First-principles data

Ga4AlP4As (Imm2) by DFT-PBEsol → a-axis length 3.882 Å, lattice parameter b 3.883 Å, lattice constant c 27.41 Å, D_calc 4.057 g/cm³, average nearest-neighbor distance ⟨dNN⟩ 2.370 Å
SnSi5C6 (P3m1) by DFT-PBEsol → a-axis length 3.162 Å, lattice constant c 15.60 Å, D_calc 4.071 g/cm³, average nearest-neighbor distance ⟨dNN⟩ 1.901 Å
cubic Laves phase HfW2 by DFT-PBEsol → a-axis length 7.542 Å, D_calc 16.91 g/cm³, average nearest-neighbor distance ⟨dNN⟩ 2.820 Å [measured: a = 7.599 Å (diffraction), density = 17.03 g/cm³ (Cu2Mg type)]
NaCr2F7 (C2/c) by PBE+U → a-axis length 18.82 Å, lattice parameter b 5.010 Å, lattice constant c 5.512 Å, cell angle beta (conventional cell) 94.00 °
Mo2RhNiAl4 (R-3m), at 8 GPa by DFT-PBE → a-axis length 4.260 Å, lattice constant c 20.63 Å, D_calc 7.088 g/cm³, average nearest-neighbor distance ⟨dNN⟩ 2.555 Å, shortest Rh–X distance (X in the first shell) 2.526 Å, longest Rh–X distance (X = first-shell neighbor) 2.597 Å
WMoO6 (P4212) by DFT (LDA) → a-axis length 5.134 Å, lattice constant c 7.837 Å, D_calc 6.040 g/cm³, average nearest-neighbor distance ⟨dNN⟩ 1.808 Å
HfZr3Au6In6 (I-42m) by DFT-PBE → a-axis length 6.093 Å, lattice constant c 17.64 Å, D_calc 11.78 g/cm³, average nearest-neighbor distance ⟨dNN⟩ 3.036 Å, shortest In–X distance (X in the first shell) 3.030 Å, longest In–X distance (X = first-shell neighbor) 3.127 Å
TiCoGe (P-62m), -0.8% biaxial strain in the (0001) plane by DFT-PBEsol → a-axis length 6.039 Å, lattice constant c 3.751 Å, D_calc 7.546 g/cm³, average nearest-neighbor distance ⟨dNN⟩ 2.429 Å, shortest Ti–X distance (X in the first shell) 2.591 Å, longest Ti–X distance (X = first-shell neighbor) 3.095 Å [measured: unstrained TiCoGe (Fe2P type, P-62m): a = 6.222, c = 3.728 Å]
GeBi3SbS7 (P3m1), -1% biaxial strain in the (0001) plane by rev-vdW-DF2 → a-axis length 3.934 Å, lattice constant c 21.85 Å, D_calc 5.928 g/cm³, average nearest-neighbor distance ⟨dNN⟩ 2.739 Å, shortest Sb–X distance (X in the first shell) 2.681 Å, longest Sb–X distance (X = first-shell neighbor) 2.910 Å
Ni2Au2CdGe (P-6m2) by DFT-PBE → a-axis length 4.405 Å, lattice constant c 5.561 Å, D_calc 12.38 g/cm³, average nearest-neighbor distance ⟨dNN⟩ 2.619 Å
Mg2ZnO3 (P-3m1), -0.8% uniaxial strain along [0001] by DFT (r2SCAN) → a-axis length 2.996 Å, lattice constant c 7.247 Å, D_calc 4.774 g/cm³, average nearest-neighbor distance ⟨dNN⟩ 2.101 Å, shortest O–X distance (X in the first shell) 2.092 Å, longest O–X distance (X = first-shell neighbor) 2.131 Å
ZrNbN2 (Imma) by DFT (r2SCAN) → a-axis length 6.369 Å, lattice parameter b 8.993 Å, lattice constant c 6.354 Å, D_calc 7.744 g/cm³, average nearest-neighbor distance ⟨dNN⟩ 2.243 Å
antiperovskite Sc3AlC by DFT-PBEsol → a-axis length 4.471 Å, D_calc 3.230 g/cm³, average nearest-neighbor distance ⟨dNN⟩ 2.421 Å [measured: a = 4.48 Å (powder)]
HfTiB4 (P6/mmm) by DFT (r2SCAN) → a-axis length 3.083 Å, lattice constant c 6.709 Å, D_calc 8.106 g/cm³, average nearest-neighbor distance ⟨dNN⟩ 2.002 Å, shortest B–X distance (X in the first shell) 1.780 Å, longest B–X distance (X = first-shell neighbor) 1.780 Å
Pt2Mo-type VNi2 (Immm), -1.5% biaxial strain in the (100) plane by DFT (r2SCAN) → a-axis length 2.546 Å, lattice parameter b 3.480 Å, lattice constant c 7.429 Å, D_calc 8.493 g/cm³, average nearest-neighbor distance ⟨dNN⟩ 2.465 Å, shortest V–X distance (X in the first shell) 2.465 Å [measured: VNi2 (Immm): a = 2.559, b = 3.549, c = 7.641 Å (diffraction, on the paper's own axes)]
SrPtAs (P6_3/mmc), -2.4% uniaxial strain along [1-100] by DFT-PBE → a-axis length 4.233 Å, lattice constant c 9.144 Å, D_calc 8.222 g/cm³, average nearest-neighbor distance ⟨dNN⟩ 2.740 Å, shortest As–X distance (X in the first shell) 2.454 Å, longest As–X distance (X = first-shell neighbor) 2.473 Å [measured: unstrained SrPtAs (P63/mmc): a = 4.244, c = 8.989 Å (powder X-ray diffraction)]
MgCoAu (Amm2), at 5 GPa by DFT-PBE → a-axis length 4.289 Å, lattice parameter b 8.461 Å, lattice constant c 4.978 Å, D_calc 10.30 g/cm³, average nearest-neighbor distance ⟨dNN⟩ 2.582 Å
GeWO5 (Pmma), +1.5% uniaxial strain along [100] by DFT-PBE → a-axis length 6.867 Å, lattice parameter b 3.729 Å, lattice constant c 6.127 Å, D_calc 7.122 g/cm³, average nearest-neighbor distance ⟨dNN⟩ 1.900 Å, shortest Ge–X distance (X in the first shell) 1.865 Å
FeCoSi4 (R-3m), -2.4% biaxial strain in the (0001) plane by DFT-PBEsol → a-axis length 3.689 Å, lattice constant c 19.05 Å, D_calc 5.040 g/cm³, average nearest-neighbor distance ⟨dNN⟩ 2.295 Å, shortest Si–X distance (X in the first shell) 2.291 Å, longest Si–X distance (X = first-shell neighbor) 2.330 Å
SnGeSb4Se8 (Cm), +3% biaxial strain in the (010) plane by DFT-PBEsol → a-axis length 13.14 Å, lattice parameter b 5.649 Å, lattice constant c 11.81 Å, D_calc 5.475 g/cm³, average nearest-neighbor distance ⟨dNN⟩ 2.656 Å, shortest Sb–X distance (X in the first shell) 2.603 Å
B33 CuZr, +3% uniaxial strain along [001] by DFT-PBEsol → a-axis length 3.149 Å, lattice parameter b 10.32 Å, lattice constant c 4.208 Å, D_calc 7.521 g/cm³, average nearest-neighbor distance ⟨dNN⟩ 2.661 Å, shortest Zr–X distance (X in the first shell) 2.752 Å [measured: unstrained CuZr (amorphous, metallic glass): density = 7.33 g/cm³]
Gd4NiAs (P4/mcc) by PBE+U → a-axis length 6.969 Å, lattice constant c 6.401 Å
Hf2ZrSe4Te2 (C2/m), +4.5% biaxial strain in the (100) plane by PBE+D3(BJ) → a-axis length 14.24 Å, lattice parameter b 3.939 Å, lattice constant c 9.409 Å, D_calc 6.755 g/cm³, average nearest-neighbor distance ⟨dNN⟩ 2.714 Å, shortest Se–X distance (X in the first shell) 2.655 Å
Li4MnB2O6 (Pnnm) by PBE+U → a-axis length 7.959 Å, lattice parameter b 9.327 Å, lattice constant c 3.359 Å